Calculated properties

DFT (r2SCAN) gives TaNb4N5 (space group R-3m) (at 8 GPa) a calculated bandgap of 0.00 eV.

GW (G₀W₀@PBE) predicts that 2H-zinc selenide has a calculated bandgap of 2.36 eV. Experimentally, it has a band gap of 2.83 eV (wurtzite).

hybrid DFT (HSE06) predicts that Zr₂Rh₄AlAs (space group R3̄m) (at the lattice parameters of Zr₂Rh₄AlSb) (remark: doubtful: the step to a band edge, which was taken from another method's bands, may not hold here) has a calculated bandgap of 0.00 eV.

DFT (LDA) gives Al₅InSb₄As₂ (space group Cm) a calculated bandgap of 0.58 eV.

DFT (r2SCAN) predicts that Ti3NbC4 (space group P-43m) (+2% uniaxial strain along [110], other dimensions held) has a calculated bandgap of 0.00 eV.

PBE0 gives fluorite-type magnesium fluoride (under 8 GPa) a calculated bandgap of 9.92 eV. Experiment gives MgF2 (P42/mnm) at ambient pressure a band gap of 12.4 eV (reflectance).

PBE0@PBE gives berlinite (aluminum phosphate) (biaxial ε_∥ = -2.4%, (112̄0) plane) a calculated bandgap of 8.61 eV. Experiment gives unstrained AlPO4 (phase not stated) an optical gap of 8.1 eV.

DFT (LDA) predicts that layered Li2MnO3 (space group C2/m) (-1.5% biaxial strain in the (001) plane) has a calculated bandgap of 1.49 eV. Experimentally, unstrained Li2MnO3 (C2/m) has a band gap of 2.17 eV (powder, diffuse reflectance).